Simulation summary

Calculations on orthorhombic V10Ge3Si3 [Fmm2] with GGA-PBE yield a net magnetic moment μ of 0.0 μ_B/atom.
Calculations on Fe5NiSnGe [Amm2] with TPSS yield a net magnetic moment μ of 1.5 μ_B/atom.
With GGA-PBEsol, we obtain for cubic AgCuCoSn [F-43m] (under 7.5 GPa) (remark: doubtful) a net magnetic moment μ of 0.0 μ_B/atom.
With GGA-PBEsol, we obtain for orthorhombic KScRu2O6 [Amm2] (keeping the KScHf2O6 lattice) a net magnetic moment μ of 0.3 μ_B/atom.
Calculations on CsCl-type FeAl with GGA-PBE yield a net magnetic moment μ of 0.4 μ_B/atom.
With r²SCAN, we obtain for orthorhombic Fe2TaNbO8 [Imm2] a net magnetic moment μ of 0.0 μ_B/atom.
Calculations on CoCu [P-6m2] with GGA-PBE yield a net magnetic moment μ of 0.9 μ_B/atom.
Calculations on tetragonal MnFeCo3Pt3 [P4mm] with WC yield a net magnetic moment μ of 1.5 μ_B/atom.
With DFT-LDA, we obtain for orthorhombic NaNiO2 [Cmcm] (↑↓↑↓ spin stacking of (110) planes) a net magnetic moment μ of 0.0 μ_B/atom.
Calculations on rhombohedral MnCoS2 [R-3m] with GGA-PBEsol yield a net magnetic moment μ of 1.1 μ_B/atom.
Calculations on orthorhombic Fe3NiB2 [Cmcm] (+2% equibiaxial strain in (001), other strain components zero) with r²SCAN yield a net magnetic moment μ of 1.2 μ_B/atom.
With WC, we obtain for trigonal EuAl2Si2 [P-3m1] (uniaxial strain ∥ [0001]: +1.5%) a net magnetic moment μ of 1.4 μ_B/atom. Measurements on unstrained EuAl2Si2 (P-3m1) find a saturation moment per atom of 1.4 μB (single crystal, in a saturating field, 2 K, SQUID magnetisation).